Simulation summary

At the MEAM (force field) level, rhombohedral MnNi (R-3m) (under biaxial strain of +3% in the (0001) plane) shows a volume of 12.1 Å³ per atom. Experimentally, unstrained MnNi (P4/mmm) has a volume of 11.89 Å³/atom (diffraction). At the rev-vdW-DF2 level, hexagonal MoSeTe (P6_3mc) (under biaxial strain of +1.5% in the (0001) plane) shows a volume of 23.4 Å³ per atom. According to rSCAN, CsCl-type AgLi (Pm-3m) has a volume of 15.6 Å³ per atom. As measured, AgLi (Pm-3m) has a volume of 15.90 Å³/atom (diffraction). At the MACE-MPA-0 (machine-learned potential) level, monoclinic HfLi2O3 (C2/c) shows a volume of 10.2 Å³ per atom. According to PET-OMat-S (machine-learned potential), Rb2KVF6 (Fm-3m) has a volume of 18.6 Å³ per atom. In the lab, it shows a volume of 17.36 Å³/atom (diffraction). According to AM05, orthorhombic AgMo (Cmmm) (-3% [100] uniaxial strain) has a volume of 15.8 Å³ per atom. According to PET-OMat-S (machine-learned potential), orthorhombic Ta3CN2 (Amm2) has a volume of 11.7 Å³ per atom. According to GGA-PBEsol, rock-salt AgF (Fm-3m) (+0.5% biaxial strain in the (110) plane) has a volume of 14.5 Å³ per atom. In experiments on unstrained AgF (Fm-3m), the volume is 14.89 Å³/atom (diffraction). According to r²SCAN, monoclinic Zn2LiO3 (C2/c) (-1.6% [010] uniaxial strain) has a volume of 9.1 Å³ per atom. According to LDA, CuPt-ordered InAs0.5Sb0.5 (under biaxial strain of -1.6% in the (11-20) plane) has a volume of 30.3 Å³ per atom. At the GFN1-xTB (tight binding) level, alpha-Sn shows a volume of 34.4 Å³ per atom. Experiment gives Sn (Fd-3m) a volume of 34.19 Å³/atom (diffraction). At the SevenNet-l3i5 (machine-learned potential) level, orthorhombic ordered CrHf0.5Zr0.5N2 (Cmmm) (under biaxial strain of -1.5% in the (001) plane) shows a volume of 10.6 Å³ per atom.